At the LDA level, MgCd5ZnTe7 in R3m shows an electron effective mass of 0.06 m0.

According to PET-MAD-S 1.6 (machine-learned potential), ordered Si2.5Ge1.5C in No. 8 (under an applied pressure of 6 GPa) has an atomic volume of 16 Å³/atom.

At the HSE06 level, AuScO2 in No. 166 shows a theoretical bandgap energy of 3.0 eV.

At the r²SCAN level, Al7As3Sb4 in No. 146 shows a theoretical direct band gap of 2.065 eV.

At the GGA-PBEsol level, SnS2 in Fd-3m (at 1 GPa) shows an orientationally averaged effective hole mass (harmonic average) of 0.761 m0.

According to GGA-PBEsol, rock-salt lanthanum nitride in No. 225 has a bulk modulus B of 129 GPa. When it is measured, the bulk modulus is 135.5 GPa (powder, high-pressure XRD).

According to HSE06, Mg4IrPdIn2 in P-6m2 has an E_f of -0.5 eV/atom.

According to PET-MAD-S 1.6 (machine-learned potential), stannite Cu2HgSiTe4 in No. 121 (+1% [100] uniaxial strain) has a strain-induced change in total energy of 0.312 meV per atom and a tension-positive uniaxial stress of 0.367 GPa.

At the r²SCAN level, Hf4ZrTi3O4 in No. 8 (+1.6% (010) biaxial strain, out-of-plane dimension fixed) (remark: doubtful) shows a strain-induced change in total energy of 9.578 meV per atom.

According to HSE06, ZrTi3Ni4In2Sb2 in No. 5 (remark: doubtful) has an electron effective mass of 0.45 m0.

At the LDA level, C (carbon) in No. 63 (remark: doubtful: it includes the strain energy of another functional's geometry) shows a total energy with respect to the C2/m structure of 85.27 meV per atom.

At the HSE06 level, Sr2SnS3 in No. 15 shows a ΔE relative to the Immm configuration of 0.583 meV per atom.